Calculated properties

Within SOGGA, Nb₃Ni₄ (I4/mmm, No. 139) (biaxially strained by +1.5% in the (110) plane, cell otherwise fixed) is found to have a theoretical E_gap of 0.00 eV. Pd₄Tl₃ (R-3, No. 148) was studied in r2SCAN meta-GGA, where its B0 equals 97 GPa. Within DFT-LDA, Ca₂MgAg₄In₃ (P-4m2, No. 115) is found to have a formation energy from the elements of -0.27 eV per atom. Within r2SCAN meta-GGA, C14H12F12I2N2 (P-1) (remark: doubtful) is found to have a mh* (harmonic average over directions) of 6.246 m0. As measured, PdSe6Br2 (P-1) has a = 4.395, b = 7.605, c = 7.992 Å (X-ray diffraction, on the paper's own axes). PdSe₆Br₂ (P-1, No. 2) was studied in rev-vdW-DF2, where its b equals 7.597 angstrom, its c equals 7.999 angstrom, its density equals 5.199 g cm⁻³ and its mean nearest-neighbor separation equals 2.418 angstrom. Within HSE06 hybrid DFT, Mg3CdPbSeTe4 (Cm) is found to have a theoretical E_gap of 2.26 eV. Heusler NbCo₂Al (ε_[001] = -0.5%, uniaxial) was studied in DFT-LDA, where its theoretical E_gap equals 0.00 eV. Experimentally, unstrained C7H5NO5 (P-1) has a volume of 9.91 Å³/atom (120 K, diffraction). Within r2SCAN+D3(BJ), C₇H₅NO₅ (P-1, No. 2) (-1.6% isotropic strain within the (100) plane) is found to have a V/N of 9.5 Å3/atom. Al4SSe5 (C2/m) was studied in DFT (PBEsol), where its formation energy from the elements equals -0.77 eV per atom. In₃B₂As₅ (Imm2, No. 44) was studied in HSE06 hybrid DFT, where its theoretical E_gap equals 0.57 eV. Within r2SCAN meta-GGA, Sc₂V₃Cu (R-3m, No. 166) is found to have a density of 5.267 g cm⁻³, a mean nearest-neighbor separation of 2.656 angstrom, a unit-cell parameter a of 4.955 angstrom, a c of 13.62 angstrom and a mean Sc-site bond distance (CN = 16) of 3.060 angstrom. Within OFR2, Cu₃AuAg₂Zn₈ (Pm, No. 6) (at 5 GPa) (remark: doubtful: the cells may differ in a second way, such as a distortion that only some of them made, so their differences needn't come from the stated change) is found to have a density of states N(E) averaged over approximately EF ± 0.4 eV of 0.271 states/eV per atom. orthorhombic AgCNS (+3% isotropic strain within the (001) plane) was studied in PET-OMat-S (machine-learned potential), where its E(ε) − E(0) equals 2.894 meV per atom and its mean biaxial stress (tension positive) equals 0.783 GPa. In experiments on LaFeO3 (Pnma), the ordered moment is 4.6 μB (for Fe). Within SCAN+rVV10, LaFeO₃ (R-3c, No. 167) (moments aligned ↑↑↓↓) is found to have a largest local magnetic moment (spin contribution) of 3.992 Bohr magnetons. Within DFT (PBEsol), SnMoGe₂ (Pmc2₁, No. 26) is found to have a formation energy from the elements of 0.24 eV per atom. Within r2SCAN meta-GGA, Y₂ZnMnO₆ (C2/m, No. 12) (non-spin-polarized) is found to have a total energy relative to the ferromagnetically initialized calculation of 2632 meV per Mn atom. TaCu₃ (Fm-3m, No. 225) was studied in DFT (PBEsol), where its density of states N(E) averaged over approximately EF ± 0.2 eV equals 0.366 states/eV per atom and its mean Fermi velocity ⟨vF⟩ equals 4.618 10⁵ m/s. Within r2SCAN meta-GGA, CaAgZnSi₂ (F222, No. 22) (F222 ordered phase) is found to have a V/N of 18.4 Å3/atom. Within MACE-MPA-0 (machine-learned potential), In₇NAs₃Bi₃ (R3m, No. 160) is found to have a formation energy from the elements of 0.07 eV per atom. Within r2SCAN+D3(BJ), n-decane (C₁₀H₂₂) is found to have a me* of 2.61 m0. Within MGGAC, Au₇In₂Ga₂ (C2/m, No. 12) is found to have a density of states N(E) averaged over approximately EF ± 0.4 eV of 0.269 states/eV per atom. Within DFT (PBEsol), ordered Ba₀.₂Ca₀.₈Te₀.₆Se₀.₄ (Cm, No. 8) is found to have a V/N of 30.7 Å3/atom. Within DFT (PBEsol), YNbSe4 (C2/c) is found to have a formation energy from the elements of -1.11 eV per atom. Within HSE06 hybrid DFT, Ga4P3As (R3m) (remark: doubtful: it includes the strain energy of another functional's geometry) is found to have a formation energy from the elements of -0.50 eV per atom.